First-principles data

ZrPd<sub>2</sub>In (Fm-3m) by PET-OMAD-S (machine-learned potential) → volume 17.4 A^3/atom
Sr<sub>3</sub>Sc<sub>4</sub>O<sub>9</sub> (R-3) by MACE-MPA-0 (machine-learned potential) → volume 14.1 A^3/atom
FePtNi2 (F222) by DFT (PBEsol) → volume 11.9 A^3/atom
Y<sub>2</sub>ZrP<sub>3</sub> (I4/mmm) by BEEF-vdW → volume 21.1 A^3/atom
InGa2P2Sb (Imm2), -1.5% uniaxial strain along [010] by PET-OMAD-S (machine-learned potential) → volume 24.2 A^3/atom
V<sub>3</sub>Zn<sub>4</sub> (P6/mmm) by PET-MAD-S 1.6 (machine-learned potential) → volume 14.0 A^3/atom
gray Se, +1.5% equibiaxial strain in (0001) by r2SCAN+D3(BJ) → volume 27.6 A^3/atom; vs lab value: unstrained Se (P3121): volume = 26.10 Å³/atom (diffraction)
LiAlSiO<sub>4</sub> (I-4) by revTPSS → volume 11.6 A^3/atom; vs lab value: LiAlSiO4 (Pna21): volume = 11.54 Å³/atom (diffraction)
Mo3Si4C7 (R3m) by SevenNet-0 (machine-learned potential) → volume 11.4 A^3/atom
B<sub>4</sub>P<sub>2</sub>AsSb (Amm2) by AM05 → volume 13.5 A^3/atom
Hf<sub>3</sub>TaS<sub>6</sub>TeSe (Cm) by r2SCAN+D3(BJ) → volume 23.1 A^3/atom
AgVO<sub>3</sub> (R-3) by DFT-LDA → volume 11.2 A^3/atom; vs lab value: AgVO3 (C2/c): volume = 14.08 Å³/atom (diffraction)
Co<sub>2</sub>Si (P-62m) by DFT (PBEsol) → volume 10.9 A^3/atom; vs lab value: Co2Si (Pnma): volume = 10.89 Å³/atom (diffraction)
LiRuF<sub>6</sub> (R-3) by hybrid DFT (HSE06) → volume 13.8 A^3/atom
SrCu<sub>2</sub>Ge (R-3m) by SCAN → volume 20.0 A^3/atom
NaLuRuH6 (F-43m) by DFT (PBEsol) → volume 8.9 A^3/atom
CV2 (P-3m1) by DFT (r2SCAN) → volume 10.8 A^3/atom; vs lab value: CV2 (Pbcn): volume = 10.99 Å³/atom (diffraction)
Rb<sub>3</sub>KS<sub>2</sub> (P-4m2) by PBEsol+D3 → volume 35.7 A^3/atom
CaLaAuNi (Amm2) by DFT (PBEsol) → volume 23.7 A^3/atom
YPt<sub>2</sub>NiB (P4/mmm) by PET-OMat-S (machine-learned potential) → volume 15.2 A^3/atom
LaAl<sub>3</sub> (Pmmn) by rev-vdW-DF2 → volume 22.2 A^3/atom
AgZn<sub>3</sub>InS<sub>5</sub> (P1), P = 3 GPa by DFT (PBEsol) → volume 20.1 A^3/atom
HP3-SiS<sub>2</sub>, +1.5% [110] uniaxial strain by DFT (PBEsol) → volume 21.9 A^3/atom; vs lab value: unstrained SiS2 (I-42d): volume = 21.34 Å³/atom (diffraction)
NaGeAs (R3m) by DFT (r2SCAN) → volume 23.4 A^3/atom